Benchmark for EuZn13 (Fm-3c)

### Volume
| source | value | notes |
|---|---|---|
| measured | 16.25 Å³/atom | diffraction |
| r2SCAN meta-GGA | 15.6 Å³/atom | calculated |